Computed values

With HISS, we obtain for CaLaRhPd (C2) a volume per atom of 23.7 Å^3/atom.
With DFT-HSE06, we obtain for TaCo2B2 (tantalum cobalt boride) (No. 69) a theoretical band-gap energy of 0.00 eV.
With DFT-PBEsol, we obtain for In4AsPSb2 (No. 82) (uniaxially strained by +2% along [001]) a volume per atom of 30.6 Å^3/atom.
Calculations on the Ag-Cu compound Ag4Cu (No. 71) with DFT-PBEsol yield a lowest q = 0 optical phonon frequency ν_opt (minus sign if imaginary) of 62.41 1/cm.
With PET-OMat-S (machine-learned potential), we obtain for Lu6AlGaN2 (lutetium aluminum gallium nitride) (No. 225) a lowest q = 0 optical phonon frequency ν_opt (minus sign if imaginary) of 39.58 1/cm.
With DFT-PBEsol, we obtain for the Ba-Au-Sn compound Ba2Au2Sn (No. 71) a compression modulus of 48 GPa.
As measured, unstrained TaV2 (C-15, Fd-3m) has a band gap of 0 eV (a metal, no gap). With DFT (LDA), we obtain for TaV2 (I4/mmm) (on the lattice of ZrV2) a theoretical band-gap energy of 0.00 eV.
As measured, unstrained Co (P63/mmc) has an ordered moment of 1.71 μB (powder, for Co). Calculations on hcp cobalt (No. 194) ([1-100]–[0001] shear strain: +1.5%) with AM05 yield a density of states within about 0.2 eV of the Fermi energy of 0.828 states/eV per atom, a mean Fermi speed of 3.528 10⁵ m/s, a degree of spin polarisation around E_F of -62.97 %, a maximum atom-resolved spin moment of 1.681 μ_B, an elastic strain energy of 0.842 meV atom⁻¹ and a shear stress τ of 1.719 GPa.
With PET-MAD-S 1.6 (machine-learned potential), we obtain for C3Si7 (No. 44) a formation energy from the elements of 0.44 eV/atom.
Calculations on ordered ZnS0.2Te0.8 (No. 160) ([11-20]–[0001] shear strain: +1.12%) with DFT-HSE06 yield a theoretical band-gap energy of 1.47 eV.
Calculations on Ba4P2ClBr (P2/m) with r2SCAN+D4 yield a lowest q = 0 optical phonon frequency ν_opt (minus sign if imaginary) of 52.59 1/cm, an orientationally averaged electronic relative permittivity ε_r,∞ of 5.051 and a n_avg (long-wavelength limit, mean over directions) of 2.247.
With M06-SX, we obtain for BeCdO2 (beryllium cadmium oxide) (No. 26) (remark: doubtful: the cell isn't fully relaxed) a theoretical band-gap energy of 3.01 eV.
Calculations on the Nb-Co-Cu compound NbCo2Cu (No. 123) with DFT (LDA) yield a formation energy from the elements of -0.16 eV/atom.
With GW (G0W0@HSE06), we obtain for K2CdTiO4 (I-4) a theoretical direct gap E_g,dir of 5.632 eV.
With DFT-r2SCAN, we obtain for La2OTeS (No. 46) a conduction-band effective mass of 0.46 m0.
With DFT-r2SCAN, we obtain for GaAl3Sb3As (No. 25) a theoretical band-gap energy of 0.87 eV.